DFT results

1. Cu1 Mg2 (P-3m1): vdW-DF2 energy of formation 0.02 eV/atom; vs experiment: Cu1 Mg2 (Fddd): formation enthalpy = -29 kJ/mol, or -0.099 eV per atom (by calorimetry)
2. Zr4Ag (C2/m): DFT-PBEsol energy of formation -0.03 eV/atom
3. LaPdAl (Pnma): DFT-PBEsol density 7.098 g/cm³, mean distance to the nearest neighbour 2.671 Å, lattice constant a 7.276 Å, lattice constant b 4.558 Å, lattice constant c 7.685 Å, mean distance from the La site to its 11 nearest neighbours 3.234 Å
4. C2 N2 Se1 (Cmce), pressurized to 8 GPa: r²SCAN+D3(BJ) volume 15.0 Å³/atom; vs experiment: C2 N2 Se1 (Pbca) at ambient pressure: volume = 18.94 Å³/atom (200 K, diffraction)
5. In1 Sc5 Sn1 Zr1 (Amm2): DFT-HSE06 volume 23.0 Å³/atom
6. O8 Pb2 Sn3 (C2/m), in the unit cell of Ca2Sn3O8: DFT-HSE06 calculated band gap 3.05 eV
7. Au2 B2 Sr1 (Fddd): DFT-PBEsol energy of formation 0.06 eV/atom
8. HfFe2B2 (I4/mmm), +0.75% biaxial strain in the (001) plane: MACE-MPA-0 (machine-learned potential) energy relative to the unstrained cell 1.522 meV/atom, mean in-plane stress, positive in tension 3.077 GPa
9. Cd1 Hf1 Mg1 Zn1 (Amm2): DFT-r2SCAN calculated band gap 0.00 eV
10. TaNbInB (P-3m1): DFT-r2SCAN density of states within about 0.2 eV of the Fermi level 0.246 states/eV per atom, shear modulus (Hill average) 98.27 GPa, Young's modulus (Hill average) 244.9 GPa, elastic constant C11 282.6 GPa, elastic constant C12 104.6 GPa, elastic constant C13 99.96 GPa
11. ScWN3 (R3c): DFT-PBEsol calculated smallest direct gap 1.426 eV
12. Ag2 Ba1 Mn1 S4 (I222): MS1 (remark: doubtful: it includes the strain energy of another functional's geometry) energy of formation -0.77 eV/atom
13. Ge2 Pb2 Ti1 V3 (P3m1): DFT-r2SCAN energy of formation 0.07 eV/atom
14. Fe1 Ni5 (P4/mmm), biaxial ε∥ = +1%, (001) plane: PBEsol+DMFT largest lasting moment of a d shell in the paramagnet 2.216 μB, largest instantaneous moment of a d shell 2.593 μB
15. Ba2NiPdO6 (R3): DFT (LDA) (remark: doubtful: it includes the strain energy of another functional's geometry) energy of formation -1.70 eV/atom
16. Ga1 Rh1 Sc1 (Pnma): r²SCAN+SOC energy of formation -0.94 eV/atom